First-principles data

[G₀W₀@r²SCAN] perovskite KMgF3 (Pm-3m), on the r2SCAN structure: computed VBM–CBM gap = 12.42 eV
[BLYP] tetragonal TiAg2Cs2S4 (P42/mcm): computed VBM–CBM gap = 1.72 eV; vs measured: band gap = 2.44 eV (optical absorption)